DFT results

Crystal  Space group  Case  Functional  Remark  Highest-frequency Γ mode without LO–TO splitting [cm^-1]  experiment
KAgBr<sub>2</sub>  P-3m1, No. 164  -  PET-MAD-S 1.6 (machine-learned potential)  without LO-TO splitting  153  -
TaSbO<sub>5</sub>  I4mm, No. 107  -  PW91  without LO-TO splitting  958  -
Y<sub>6</sub>ZnInC<sub>2</sub>  P4/mmm, No. 123  -  MACE-MPA-0 (machine-learned potential)  without LO-TO splitting  442  -
indium(III) nitride  F-43m, No. 216  -  GFN1-xTB (tight binding)  without LO-TO splitting  425  InN (F-43m): highest zone-centre phonon 457 cm⁻¹ (film, Raman scattering)
CsTlHBr  P4mm, No. 99  -  DFT (PBE)  without LO-TO splitting  749  -
Bi<sub>2</sub>InN<sub>3</sub>  P-3m1, No. 164  -  PET-OMat-S (machine-learned potential)  without LO-TO splitting  423  -
NaSr2SiI  P4mm  -1% uniaxial strain along [001]  DFT (r2SCAN)  without LO-TO splitting  289  -
ordered PbS<sub>0.5</sub>Se<sub>0.5</sub>  R-3m, No. 166  under an applied pressure of 1 GPa  DFT-LDA  without LO-TO splitting  197  -
boron nitride  Fmm2, No. 42  -  DFT-LDA  without LO-TO splitting  1395  BN (hexagonal, AA' stacking, P63/mmc): highest zone-centre phonon 1366 cm⁻¹ (Raman spectroscopy)
ScInGa2O6  R3  -  DFT (PBE)  without LO-TO splitting  620  -
GeHfO3  I4/m  -  SevenNet-0 (machine-learned potential)  without LO-TO splitting  799  -
PbGeSi<sub>4</sub>N<sub>8</sub>  F-43m, No. 216  -  DFT (PBEsol)  without LO-TO splitting  972  -
tantalum phosphide  P-6m2, No. 187  -  DFT (PBE)  without LO-TO splitting  358  TaP (I41md): highest zone-centre phonon 411 cm⁻¹ (single crystal, Raman at room temperature)
ordered Hg<sub>0.5</sub>Zn<sub>0.5</sub>S<sub>0.5</sub>Se<sub>0.5</sub>  R3m, No. 160  ε<sub>biax</sub> = +2% in the (0001) plane  CHGNet 0.3.0 (machine-learned potential)  without LO-TO splitting  200  -
ordered In<sub>0.5</sub>Al<sub>0.5</sub>P<sub>0.5</sub>As<sub>0.5</sub>  P3m1, No. 156  ε<sub>biax</sub> = -0.5% in the (0001) plane  GFN1-xTB (tight binding)  without LO-TO splitting  412  -